Q: What does SCAN+rVV10 give for RbY2TlTe4 (space group P-6m2, No. 187)?
A: The reciprocal of the direction-averaged inverse hole effective mass is 0.537 m_e.

Q: What does revTPSS give for ZrRuSn (space group P-62m, No. 189) (at the lattice parameters of ZrRuAl)?
A: The net spin moment is 0.06 Bohr magnetons per atom.

Task: estimate the PBEsol result for HgZnTe2 (space group P-4m2, No. 115) (biaxially strained by +1.5% in the (001) plane).
Answer: lowest zone-center optical phonon frequency (negative if imaginary) 35.23 cm^-1, mean phonon thermal conductivity κ_ph at a temperature of 300 K 2.490 W/mK, κ_ph(300 K) perpendicular to the c axis 2.801 W/mK, κ_L,c(300 K) 1.866 W/mK and orientation-averaged phonon thermal conductivity at 300 K for isotopically pure material 2.512 W/mK

Task: estimate the r2SCAN+D4 result for Zn2Ga2O5 (space group R3m, No. 160) (biaxially strained by +1.5% in the (10-10) plane).
Answer: volume 10.9 Å³ per atom

Q: What does TPSSh give for SiC2N4 (space group Pn-3m) (at 4 GPa)?
A: The theoretical VBM–CBM gap is 5.32 eV.

Task: estimate the PET-OMat-S (machine-learned potential) result for TaZr2 (space group Cmmm).
Answer: lowest zone-center optical phonon frequency (negative if imaginary) -47.90 cm^-1

Q: What does HSE06 give for SrLaPt2Zn2 (space group P-3m1)?
A: The theoretical VBM–CBM gap is 0.00 eV.

Task: estimate the PET-OMat-S (machine-learned potential) result for Hg2ZnSe2Te (space group I-4m2, No. 119) (remark: without LO-TO splitting).
Answer: top zone-centre optical mode 176 cm^-1

Task: estimate the PBEsol result for RhPd (space group I41/amd).
Answer: DOS within ~0.2 eV of E_F 1.694 states/eV per atom and Fermi velocity averaged over the Fermi surface 3.056 10⁵ m/s

Task: estimate the HSE06 result for Ru4Al3Sn (space group Pmmm, No. 47) (at the lattice parameters of Ru4Al3Ge).
Answer: theoretical VBM–CBM gap 0.00 eV

Q: What does PBEsol give for tetragonal CsSrCl3 (remark: without LO-TO splitting)?
A: The top zone-centre optical mode is 237 cm^-1.

Task: estimate the HSE06 result for LaAu2GeSi (space group I4mm, No. 107).
Answer: bulk elastic modulus 108 GPa

Q: What does HSE06 give for WC-type MoP (biaxially strained by -2% in the (11-20) plane) (remark: without LO-TO splitting)?
A: The top zone-centre optical mode is 443 cm^-1.
As measured, unstrained MoP (P-6m2) has a highest zone-centre phonon of 409 cm⁻¹ (single crystal, Raman at room temperature).

Task: estimate the PET-MAD-S 1.6 (machine-learned potential) result for Ti6PtIn (space group Pm-3, No. 200).
Answer: volume 16.8 Å³ per atom

Q: What does MACE-MPA-0 (machine-learned potential) give for Pb2ZnSSe2 (space group Imm2, No. 44)?
A: The bulk elastic modulus is 18 GPa.

Q: What does r2SCAN give for Na2MoO2Te2 (space group C2/c)?
A: The volume is 27.6 Å³ per atom.

Task: estimate the HSE12s result for Co3Ag2Ru3 (space group P3m1, No. 156) (remark: not the ground state).
Answer: DOS within ~0.2 eV of E_F 0.429 states/eV per atom, spin polarisation of the electronic states near the Fermi level -28.74 % and largest local magnetic moment (spin contribution) 2.534 μ_B

Q: What does LDA give for WMnMoAl (space group F-43m, No. 216)?
A: The net spin moment is 0.37 Bohr magnetons per atom.

Task: estimate the PET-MAD-S 1.6 (machine-learned potential) result for Cd2GeSiP4 (space group I-4, No. 82).
Answer: bulk elastic modulus 73 GPa

Q: What does PBEsol give for Sn7S5Se2 (space group R-3m, No. 166)?
A: The VRH shear modulus G is 31.78 GPa, the Young's modulus E in the Hill approximation is 80.92 GPa, the C11 is 100.5 GPa, the C12 is 32.32 GPa, the C13 is 46.55 GPa and the C33 is 82.87 GPa.

Task: estimate the PBEsol result for LaYTl2Te3S (space group Pm) (remark: doubtful).
Answer: orientationally averaged electronic relative permittivity ε_r,∞ 9.602 and n_∞ (orientational average) 3.099

Q: What does HSE06 give for HfMnCoRh (space group F-43m, No. 216)?
A: The volume is 15.3 Å³ per atom.

Q: What does rigid-ion Morse (force field) give for Mg2SnO4 (space group P-3m1, No. 164)?
A: The volume is 12.4 Å³ per atom.

Task: estimate the r2SCAN result for CuAu2Zn (space group P4/mmm, No. 123) (remark: doubtful).
Answer: Fermi velocity averaged over the Fermi surface 9.968 10⁵ m/s